Computed values

TlRbS3 in P21
functional: r2SCAN+rVV10
ΔEf: -0.58 eV/atom

RuAu2O5 in P21/c
functional: r²SCAN
ΔEf: -0.45 eV/atom

Co7Ge in Cmcm, double counting: fixed, bands: r2scan, kelvin: 600
functional: r2SCAN+DMFT at 600 K with a fixed double counting, paramagnetic
band gap of the paramagnetic state from DMFT: 0.0 eV
maximum persistent local magnetic moment along one axis in the paramagnetic state (DMFT): 0.86 μ_B
maximum root-mean-square z component of the instantaneous local moment in DMFT: 1.59 μ_B

cerium vanadate in C2/m
functional: r²SCAN
volume: 13.5 A^3/atom
observed: CeVO4 (I41/amd): volume = 14.83 Å³/atom (diffraction)